Simulation summary

At the DFT (PBE) level, potassium metaantimonate in R-3, no. 148 shows an a-axis lattice constant of 5.480 Å, a lattice parameter c of 18.59 Å, a calculated density of 4.304 g/cm³, a mean nearest-neighbour (NN) spacing of 2.146 Å, a minimum first-shell coordination distance d_min of Sb of 2.029 Å and a largest Sb–ligand distance in the first coordination shell of 2.048 Å. Measurements on it find a = 5.361, c = 18.211 Å (diffraction).
According to DFT (PBEsol), Mg2Mn3AlSe8 in R-3m, no. 166 ((11-20) plane strained biaxially by -1%) has an a-axis lattice constant of 7.525 Å, a lattice parameter c of 18.37 Å, a calculated density of 4.775 g/cm³, a mean nearest-neighbour (NN) spacing of 2.531 Å, a minimum first-shell coordination distance d_min of Mn of 2.534 Å and a largest Mn–ligand distance in the first coordination shell of 2.556 Å.
At the DFT (PBE) level, Cd8S2Se3Te3 in Pm, no. 6 shows an a-axis lattice constant of 7.707 Å, a cell parameter along the b axis of 4.451 Å, a lattice parameter c of 14.52 Å, a calculated density of 5.276 g/cm³, a mean nearest-neighbour (NN) spacing of 2.670 Å and a conventional unit-cell parameter β of 90.03 °.
According to DFT (PBEsol), a 2D form of lead bromide has an a-axis lattice constant of 4.373 Å, a mean nearest-neighbour (NN) spacing of 3.026 Å and a vertical height h between the lowest and highest atoms of 3.337 Å.
At the r2SCAN meta-GGA level, Ba2SrTi3O9 in Cmmm, no. 65 (under 4 GPa) shows an a-axis lattice constant of 5.579 Å, a cell parameter along the b axis of 16.72 Å, a lattice parameter c of 3.941 Å, a calculated density of 5.871 g/cm³ and a mean nearest-neighbour (NN) spacing of 2.127 Å.
According to r2SCAN+D3(BJ), WMoS3Se in P3m1 (+2.4% biaxial strain in the (0001) plane) has an a-axis lattice constant of 3.276 Å, a lattice parameter c of 12.42 Å, a calculated density of 6.542 g/cm³, a mean nearest-neighbour (NN) spacing of 2.443 Å, a minimum first-shell coordination distance d_min of S of 2.418 Å and a largest S–ligand distance in the first coordination shell of 2.431 Å.
At the DFT (PBE) level, Cd4PTe2Br in Pmm2, no. 25 shows an a-axis lattice constant of 4.557 Å, a cell parameter along the b axis of 9.356 Å, a lattice parameter c of 6.391 Å, a calculated density of 4.971 g/cm³, a mean nearest-neighbour (NN) spacing of 2.657 Å and a minimum first-shell coordination distance d_min of Te of 2.779 Å.
At the DFT (PBEsol) level, CSi3 in P3m1, no. 156 (under uniaxial strain of -1.2% in the [0001] direction) shows an a-axis lattice constant of 3.374 Å, a lattice parameter c of 5.854 Å, a calculated density of 2.770 g/cm³, a mean nearest-neighbour (NN) spacing of 2.015 Å, a minimum first-shell coordination distance d_min of Si of 1.903 Å and a largest Si–ligand distance in the first coordination shell of 2.333 Å.